{"compound": "AlVB", "space_group": "Cmcm", "method": "GGA-PBEsol", "bulk modulus [GPa]": 182}
{"compound": "rhombohedral germanium telluride", "system": "under 1.5 GPa", "experiment": "GeTe (R3m) at ambient pressure: shear modulus 23.4 GPa (ultrasonic pulse-echo time of flight), Young's modulus 50.9 GPa (resonant ultrasound spectroscopy at room temperature)", "method": "GGA-PBEsol", "shear modulus (Hill average) [GPa]": 39.05, "Young's modulus (Hill average) [GPa]": 94.05, "elastic constant C11 [GPa]": 119.0, "elastic constant C12 [GPa]": 21.48, "elastic constant C13 [GPa]": 33.60}